GGA-PBEsol predicts that FePdNiPt [P4/mmm] has a cell volume per atom of 13.1 Å^3/atom.
revPBE gives Co2 Ir1 Ta1 [P4/mmm] a formation enthalpy of -0.38 eV/atom.
GGA-PBEsol predicts that antiperovskite Ca<sub>3</sub>PbO [Pm-3m] (3 GPa) has a cell volume per atom of 21.2 Å^3/atom. Experiment gives Ca3PbO (Pm-3m) at ambient pressure a volume of 22.77 Å³/atom (diffraction).
GGA-PBE predicts that Ba3 Hf1 O9 Ti2 [P4/mmm] (shear strain of +6.75% between the [100] and [001] directions) has a computed E<sub>g</sub> of 1.72 eV.
BLYP predicts that Cs2 Mn1 Sn1 Te4 [Fddd] (+2.4% [010] uniaxial strain) has a hole effective mass (harmonic mean over directions) of 0.314 mₑ, a highest spin moment of any atom of 4.566 μ_B, a strain-induced change in total energy of 0.927 meV/atom and a σ (uniaxial, tension positive) of 0.259 GPa.
GGA-PBE predicts that PbZnSSe [P3m1] has a cell volume per atom of 29.2 Å^3/atom.
PET-OMat-S (machine-learned potential) predicts that As1 Fe1 Mn1 [P-62m] ((10-10) in-plane biaxial strain of -1.5%) has a cell volume per atom of 12.9 Å^3/atom. In experiments on unstrained As1 Fe1 Mn1 (P-62m), the volume is 13.38 Å³/atom (diffraction).
GGA-PBE predicts that parkerite-type Pd<sub>3</sub>Bi<sub>2</sub>Se<sub>2</sub> ((010) in-plane biaxial strain of +3%) has a cell volume per atom of 23.7 Å^3/atom.
GGA-PBE predicts that Ga2 N7 Sc3 Y2 [Imm2] (remark: doubtful) has an electron effective mass of 0.29 mₑ.
PET-OMAD-S (machine-learned potential) gives AuAg3In [R3m] (-3% biaxial strain in the (0001) plane) a cell volume per atom of 17.4 Å^3/atom.
PET-OMAD-S (machine-learned potential) gives ZrSiC2 [P63mc] a bulk modulus of 160 GPa.
GGA-PBEsol gives zinc blende InP (uniaxial strain ∥ [110]: -1.5%, transverse dimensions constant) an average nearest-neighbour interatomic distance of 2.529 Å, a smallest first-neighbour distance of indium of 2.529 Å and a longest center-to-vertex distance in the In coordination polyhedron of 2.537 Å.
r²SCAN gives C3 Ge1 Si4 [Amm2] (-2% [001] uniaxial strain) a longest center-to-vertex distance in the Ge coordination polyhedron of 2.212 Å and an avg. transverse strain ε<sub>T</sub> of 0.555 %.
MS2 predicts that Al2 N5 Sc1 Y2 [R3m] has a hole effective mass (harmonic mean over directions) of 3.456 mₑ.
PET-OMat-S (machine-learned potential) predicts that Ga1 In1 N3 Sc1 [C2/m] has a cell volume per atom of 11.5 Å^3/atom.
r2SCAN0 gives orthorhombic InS [Pnnm] a computed direct gap E<sub>g</sub>,dir of 3.301 eV. As measured, it has a smallest direct gap of 2.58 eV (orthorhombic, single crystal, 10 K, optical absorption).
GGA-PBE gives Ca3Mg [Fm-3m] a length of lattice vector a of 8.313 Å, a ρ of 1.671 g cm⁻³ and an average nearest-neighbour interatomic distance of 3.600 Å.
HSE06@PBE gives In1 N2 Y1 [R-3m] (3 GPa) a computed direct gap E<sub>g</sub>,dir of 3.214 eV.
GGA-PBEsol gives MgCu2-type ZrV<sub>2</sub> a length of lattice vector a of 7.264 Å, a ρ of 6.692 g cm⁻³ and an average nearest-neighbour interatomic distance of 2.716 Å. Experimentally, ZrV2 (Fd-3m) has a = 7.439 Å (C15) and a density of 6.4 g/cm³.
GGA-PBEsol predicts that Ti2NiAl5 [P2] (at 4 GPa) has a near-Fermi-level density of states (DOS, window half-width ≈ 0.2 eV) of 0.594 states/eV per atom.
PBE+D3(BJ) predicts that Pt3 S1 Se5 [P3m1] has a length of lattice vector a of 3.741 Å, a unit-cell edge length c of 14.31 Å, a ρ of 9.689 g cm⁻³, an average nearest-neighbour interatomic distance of 2.502 Å, a smallest first-neighbour distance of platinum of 2.449 Å and a longest center-to-vertex distance in the Pt coordination polyhedron of 2.520 Å.
HSE06@PBE gives alpha-PbO2-type SnO2 [Pbcn] a computed E<sub>g</sub> of 2.61 eV. When SnO2 (Pbcn) is measured, the band gap is 3.74 eV (film, optical transmission).
PBE+D3(BJ) gives Al1 As1 S2 Se2 [P-4] (+1% [110] uniaxial strain) a cell volume per atom of 26.0 Å^3/atom.
GLLB-SC predicts that SiGe3 [P-4m2] (-1% biaxial strain in the (001) plane) has a computed E<sub>g</sub> of 0.50 eV.
PET-OMAD-S (machine-learned potential) predicts that O8 Ti3 Zr1 [P2/m] ((100) in-plane biaxial strain of -3%) has a cell volume per atom of 10.6 Å^3/atom.
AM05 gives L12 Cu<sub>3</sub>Au a computed E<sub>g</sub> of 0.00 eV. In experiments on Cu3Au (Pm-3m), the band gap is 0 eV (a metal, no gap).
r²SCAN gives Ca1 Fe2 O6 Si1 [Cc] a net spin moment of 0.00 μ_B/atom.
GGA-PBEsol gives Cd2 S1 Se1 [P-4m2] ((001) in-plane biaxial strain of +4.5%) a cell volume per atom of 26.9 Å^3/atom.
AM05 predicts that Ru [Fm-3m] has a cell volume per atom of 13.3 Å^3/atom. As measured, Ru (P63/mmc) has a volume of 13.55 Å³/atom (diffraction).
TASK gives AlGa2N3 [Cc] (-0.5% uniaxial strain along [100]) an electron effective mass of 0.25 mₑ.
GGA-PBE predicts that an ultrathin sheet of Mo2 S1 Se2 Te1 has a WF of 4.94 eV.
LDA predicts that Ge1 O6 Si1 Sn1 [P1] ((010) in-plane biaxial strain of +1.6%) has a computed direct gap E<sub>g</sub>,dir of 2.986 eV.